{"compound": "Zr4C2SeS", "space_group": "P-3m1", "system": "2 + 2 superlattice", "method": "MACE-MPA-0 (machine-learned potential)", "VRH shear modulus G [GPa]": 98.72, "aggregate Young's modulus Y (VRH) [GPa]": 245.8, "νH": 0.245, "vL (polycrystal) [km/s]": 6.724, "transverse wave speed cT in a polycrystalline solid [km/s]": 3.909, "θD from elastic constants [K]": 511.8}
{"compound": "SbAlNAs", "space_group": "P3m1, No. 156", "method": "MACE-MPA-0 (machine-learned potential)", "VRH shear modulus G [GPa]": 18.01, "aggregate Young's modulus Y (VRH) [GPa]": 49.79, "elastic stiffness coefficient c11 [GPa]": 115.9, "elastic stiffness coefficient c12 [GPa]": 81.19, "elastic stiffness coefficient c13 [GPa]": 35.22, "elastic stiffness coefficient c33 [GPa]": 108.9}
{"compound": "PdCoSi2", "space_group": "Pmc21, No. 26", "method": "PET-OMat-S (machine-learned potential)", "VRH shear modulus G [GPa]": 79.34, "aggregate Young's modulus Y (VRH) [GPa]": 205.3, "Γ-point frequency of the computational cell's topmost phonon branch [cm^-1]": 405.0, "νH": 0.294, "vL (polycrystal) [km/s]": 6.269, "transverse wave speed cT in a polycrystalline solid [km/s]": 3.385}
{"compound": "wurtzite GaAs", "space_group": "P63mc", "method": "GFN1-xTB (tight binding)", "VRH shear modulus G [GPa]": 28.91, "aggregate Young's modulus Y (VRH) [GPa]": 73.67, "elastic stiffness coefficient c11 [GPa]": 96.62, "elastic stiffness coefficient c12 [GPa]": 36.64, "elastic stiffness coefficient c13 [GPa]": 26.47, "elastic stiffness coefficient c33 [GPa]": 117.4, "lab value": "GaAs (F-43m): shear modulus 46.6 GPa, Young's modulus 117 GPa"}